rhombohedral Sc-Ag-Cu-Ga compound Sc4AgCu2Ga in R-3m / hybrid DFT (HSE06) / density of states within about 0.4 eV of the Fermi level 0.556 states/eV per atom
FeSn4 in P4/mcc, (101) surface, 6.4 Å film / PBEsol+DMFT / largest lasting moment of a d shell in the paramagnet 1.525 μB / largest instantaneous moment of a d shell 2.144 μB
orthorhombic calcium peroxide (CaO2) in Pna21, (100) face, 7.0 Å film / hybrid DFT (HSE06) / mean distance to the nearest neighbour 1.739 Å / distance between the film's outermost nuclei 5.275 Å / shortest distance between two atoms 1.453 Å
hexagonal Mg-Zr compound Mg3Zr4 in P63/m / DFT (r2SCAN) / volume 23 Å³ per atom
tetragonal Fe-Ni-Pt-Cu compound Fe4Ni3Pt3Cu2 in I4/mmm / EAM (force field) / transverse speed of sound in a polycrystal 1.939 km/s / elastic Debye temperature 286.1 K
cubic holmium antimonide (HoSb) in Fm-3m / DFT (PBEsol) / volume 29 Å³ per atom; vs experimental value: volume = 28.79 Å³/atom (diffraction)
PdNiGe in P4/nmm, Mo substituting for Pd, 25% Mo / MGGAC / density of states within about 0.4 eV of the Fermi level 0.596 states/eV per atom
TaTi2Si3 in P2/m, (100) surface, 8.4 Å film / DFT (PBEsol) / density of states within about 0.2 eV of the Fermi level 0.745 states/eV per atom
Hf3TaAl2C2 in P3m1, Zr substituting for Hf (site 2 of 3), 1 in 12 / hybrid DFT (HSE06) / substitution energy 0.0 eV
orthorhombic KB2TaO6 in Pmn21, neutral boron vacancy, 40-atom cell, from the pure elements / hybrid DFT (HSE06) (remark: doubtful: it includes the strain energy of another functional's geometry) / formation energy 9.5 eV
trigonal Mg3Zn5S5Se3 in P3m1, neutral selenium vacancy (site 1 of 3), 64-atom cell / DFT (r2SCAN) / mean outward shift of the defect site's first shell of neighbours -0.273 Å / largest shift of a host atom 0.696 Å
Ga2TeS, Cd substituting for Ga (next to 1 Ga and 3 Te) in a sheet, 1 in 18 / WC (remark: doubtful: it includes the strain energy of another functional's geometry) / substitution energy 0.8 eV
orthorhombic La5PAs4 in Immm, (010) face, 12.2 Å film / DFT (r2SCAN) / surface energy 0.6 J/m²
triclinic SbPbF7 in P-1, indium atom occupying a lead lattice site, 1 in 4 / r²SCAN+rVV10 / net spin moment of the cell 1 μB / largest spin moment on one atom 0.226 μB
CaScAuTe3 in P21/m, (100) surface, 7.8 Å film / hybrid DFT (HSE06) / work function 4.4 eV
CuO in P42/mmc, neutral O vacancy, under +1.5% of biaxial strain in the (001) plane, 32-atom cell, Cu-rich / revTPSS (remark: doubtful: it includes the strain energy of another functional's geometry) / formation energy 0.9 eV
orthorhombic YPt4Ge (yttrium platinum germanide) in Pmma, (001) face, 13.7 Å film / r²SCAN+SOC (remark: doubtful: it includes the strain energy of another functional's geometry) / surface energy 1.0 J/m²
orthorhombic Sr4SnSiO8 in F222 / DFT (PBEsol) / bulk modulus 82 GPa
rhombohedral Pb4SnSeTe4 in R-3m, (11-20) face, 6.7 Å film / SOGGA (remark: doubtful: it includes the strain energy of another functional's geometry) / surface energy 0.5 J/m²
Mo3Ru2Ni in P-6m2 / DFT (PBEsol) (remark: without LO-TO splitting) / highest zone-center phonon 253 cm⁻¹
triclinic Mg2CuAs2O8 in P-1, neutral copper antisite on the arsenic site, 26-atom cell / DFT (r2SCAN) / calculated gap between filled and empty levels 0.293 eV
tetragonal VW4Si3 (vanadium tungsten silicide) in I4/mcm / PET-OMat-S (machine-learned potential) / volume 14 Å³ per atom
orthorhombic Ca-Pd-Au compound Ca2PdAu in Cmmm / SCAN / density of states within about 0.4 eV of the Fermi level 0.432 states/eV per atom
CaRhGe3 in I4mm, Cd substituting for Ca, 1 in 5 / DFT (r2SCAN) / substitution energy 3.0 eV